monoclinic HfGeSiO6 in P2, monoclinic was studied in rSCAN, where its computed band gap equals 5.1 eV.
A sheet of HfSnS4 was studied in BLYP, where its ionization energy equals 6.3 eV.
Within DFT (PBE), orthorhombic MnFe2Co intermetallic in Pmmm, orthorhombic is found to have a largest Mn–ligand distance in the first coordination shell of 2.457 Å.
Within DFT (PBEsol), rhombohedral manganese oxide MnO in R-3m, rhombohedral (-1.5% biaxial strain in the (0001) plane) is found to have a V/N of 10 Å^3/atom. Measurements on unstrained MnO (Fm-3m) find a volume of 10.98 Å³/atom (diffraction).
orthorhombic scandium lead niobium oxide ScPb2NbO6 in Amm2, orthorhombic (-2% biaxial strain in the (001) plane) was studied in PBE0 (remark: doubtful: the step to a band edge, which was taken from another method's bands, may not hold here), where its computed band gap equals 4.4 eV. Measurements on unstrained ScPb2NbO6 (alloy, Pm-3m) find a band gap of 3.2 eV (optical absorption edge).
Within DFT-LDA, tetragonal neodymium copper oxide Nd2CuO4 in I4/mmm, tetragonal is found to have a net spin moment of 0.8 μB/atom.
Within DFT (PBE), β-FeB in Pnma, orthorhombic (+1.5% uniaxial strain along [010]) is found to have a N(E) within ~0.2 eV of E_F of 0.809 states/eV per atom, a spin polarization ratio near the Fermi energy of -72.63 %, a highest spin moment of any atom of 1.220 Bohr magnetons, a strain energy per atom of 1.432 meV per atom and a uniaxial stress σ (positive in tension) of 3.750 GPa. As measured, unstrained FeB (Pnma) has an ordered moment of 1.1 μB (for Fe, 4 K, magnetisation).
tetragonal lithium lanthanum titanium oxide LiLaTiO4 in P4/nmm, tetragonal (-0.75% biaxial strain in the (001) plane) was studied in DFT (PBE), where its out-of-plane strain normal to (001) equals 1.235 %.
B3 AlSb was studied in DFT (r2SCAN), where its formation enthalpy equals -0.3 eV per atom. Experimentally, AlSb (F-43m) has a formation enthalpy of -50.4 kJ/mol (zincblende, 298.15 K).
tetragonal AsGa2AlP4 in P-4m2, tetragonal was studied in DFT (PBEsol), where its ρ equals 3.567 g/cc, its mean NN distance equals 2.382 Å, its lattice constant a equals 3.898 Å, its lattice parameter c equals 11.19 Å and its mean As-site bond distance (CN = 4) equals 2.499 Å.
Within DFT (PBE), monoclinic Ir3Al4 intermetallic in C2/m, monoclinic (remark: doubtful: it includes the strain energy of another functional's geometry) is found to have a formation enthalpy of -0.5 eV per atom.
Within WC, TiZrMoSi6 in P2 is found to have a V/N of 15 Å^3/atom.
Within DFT (PBE), TaVN2 in Amm2 (+0.8% biaxial strain in the (001) plane) is found to have a computed band gap of 0.0 eV.
Within optB88-vdW+U, orthorhombic ordered MnSe0.75Te0.25 in Pmm2, orthorhombic (-2.4% uniaxial strain along [100]) is found to have a net spin moment of 0.0 μB/atom.
Within DFT (r2SCAN), monoclinic zirconium titanium hafnium silicide Zr2Ti2Hf3Si5 in C2, monoclinic (at 6 GPa) is found to have a lattice constant a of 9.416 Å, a unit-cell edge length b of 8.394 Å, a lattice parameter c of 5.121 Å, a ρ of 7.829 g/cc, a mean NN distance of 2.688 Å and a shortest Si–neighbor distance in the first coordination shell of 2.620 Å.
Within DFT (PBE), Hf2VC3 in C2/m (+2% uniaxial strain along [010], other dimensions held) (remark: doubtful) is found to have a strain energy per atom of 6.676 meV per atom.
orthorhombic ordered Hf0.5Zr0.5O2 in Pmmn, orthorhombic was studied in MACE-MPA-0 (machine-learned potential), where its V/N equals 12 Å^3/atom.
Within DFT (PBE), monoclinic iron selenide Fe3Se4 in C2/m, monoclinic (spins ferromagnetic) is found to have a net spin moment of 0.4 μB/atom. As measured, Fe3Se4 (C2/m) has a saturation moment per atom of 0.09857 μB (experimental value quoted from Adachi 1961).
triclinic barium iron phosphide BaFe2P3 in P-1, triclinic was studied in DFT (PBE), where its lattice constant a equals 5.405 Å, its unit-cell edge length b equals 8.600 Å and its lattice parameter c equals 11.03 Å.
rhombohedral Ag2FCl in R-3m, rhombohedral was studied in DFT (PBE), where its V/N equals 18 Å^3/atom.
Ir2Cu3Al3 in P-6m2 was studied in MACE-MPA-0 (machine-learned potential) (remark: without LO-TO splitting), where its highest Γ-point phonon frequency equals 380 cm-1.
wurtzite GaAs in P63mc, hexagonal (-0.75% uniaxial strain along [0001]) was studied in DFT (PBEsol), where its strain energy per atom equals 0.583 meV per atom and its uniaxial stress σ (positive in tension) equals -1.069 GPa.
Within DFT (PBE), tetragonal ordered Hf0.5Zr0.5SiO4 in I-4m2, tetragonal is found to have a computed band gap of 4.9 eV.
rock-salt TiC was studied in DFT (PBEsol), where its V/N equals 10 Å^3/atom. Experimentally, it has a volume of 10.13 Å³/atom (diffraction).
alpha-quartz SiO2 in P3221 (-3% biaxial strain in the (0001) plane, other dimensions held) was studied in PET-MAD-S 1.6 (machine-learned potential), where its strain energy per atom equals 6.978 meV per atom and its avg. in-plane stress (+ = tension) equals -3.131 GPa.
monoclinic ordered Hf0.5Zr0.25Ti0.25Si in Pm, monoclinic (+0.75% shear strain between [010] and [001]) was studied in DFT (r2SCAN), where its N(E) within ~0.2 eV of E_F equals 0.235 states/eV per atom.
Within DFT (PBE), trigonal RuMo intermetallic in P3m1, trigonal (on the lattice of RuNi) is found to have a mean NN distance of 2.529 Å and a mean Mo-site bond distance (CN = 12) of 2.621 Å.
Within DFT (PBEsol), LiSr3IrO6 in R-3c (-0.5% biaxial strain in the (0001) plane) is found to have a lattice constant a of 9.538 Å, a lattice parameter c of 11.12 Å, a ρ of 6.342 g/cc, a mean NN distance of 2.133 Å, a shortest Li–neighbor distance in the first coordination shell of 2.246 Å and a largest Li–ligand distance in the first coordination shell of 2.246 Å.
Within SCAN, rhombohedral ordered Cd0.4Zn0.6Se0.2Te0.8 in R3m, rhombohedral (at 0.5 GPa) is found to have a computed E_g^dir of 0.859 eV.
LuYNi4Si4 in C2/m (+0.75% biaxial strain in the (001) plane) was studied in DFT (PBEsol), where its V/N equals 14 Å^3/atom.
Within PET-MAD-S 1.6+D3(BJ) (machine-learned potential), cubic double perovskite AgCs2SbI6 is found to have a V/N of 42 Å^3/atom.
Within MACE-MPA-0 (machine-learned potential), tetragonal La2MoAl8 intermetallic in P4/mmm, tetragonal (remark: without LO-TO splitting) is found to have a highest Γ-point phonon frequency of 315 cm-1.